DFT results

## L12 Cu$_3$Pd, ε$_{biax}$ = +2% in the (111) plane, all other strains zero
PBEsol results
remark: without LO-TO splitting
top zone-centre optical mode: 233 cm^-1

## HgTe$_2$Zn (P$\bar{4}$m2, No. 115), uniaxially strained by -1.5% along [110]
PBEsol results
remark: without LO-TO splitting
top zone-centre optical mode: 176 cm^-1

## SSeSn$_2$ (R$\bar{3}$m, No. 166), with the lattice vectors of Pb$_2$SSe
PBEsol results
remark: without LO-TO splitting
top zone-centre optical mode: 164 cm^-1

## CrSiZn (C2, No. 5)
SevenNet-l3i5 (machine-learned potential) results
remark: without LO-TO splitting
top zone-centre optical mode: 357 cm^-1

## BaBi$_2$Mg$_2$ (P$\bar{3}$m1, No. 164), ε$_{biax}$ = +1.5% in the (0001) plane
PET-OMAD-S+D3(BJ) (machine-learned potential) results
remark: without LO-TO splitting
top zone-centre optical mode: 225 cm^-1

## CoIrRuW (Pmmm, No. 47)
PBEsol results
remark: without LO-TO splitting
top zone-centre optical mode: 220 cm^-1

## CsLiO$_6$Ta$_2$ (Amm2, No. 38)
MACE-MPA-0 (machine-learned potential) results
remark: without LO-TO splitting
top zone-centre optical mode: 836 cm^-1

## Ge$_3$SrZn$_6$Zr (P$\bar{6}$, No. 174)
PET-MAD-S 1.6 (machine-learned potential) results
remark: without LO-TO splitting
top zone-centre optical mode: 252 cm^-1

## Pb$_3$S$_4$Sn (Cmmm, No. 65), at p = 2 GPa
LDA results
remark: without LO-TO splitting
top zone-centre optical mode: 257 cm^-1

## zircon-type yttrium orthoarsenate (I4$_1$/amd, No. 141), uniaxially strained by -0.8% along [100]
PBE results
remark: without LO-TO splitting
top zone-centre optical mode: 843 cm^-1
observed: unstrained YAsO4 (I41/amd): highest zone-centre phonon 888 cm⁻¹ (powder, Raman)

## LiSi$_2$ (P$\bar{3}$m1, No. 164)
PBEsol results
remark: without LO-TO splitting
top zone-centre optical mode: 483 cm^-1

## ThCu2Ge2 (I4/mmm)
PET-OMat-S (machine-learned potential) results
remark: without LO-TO splitting
top zone-centre optical mode: 240 cm^-1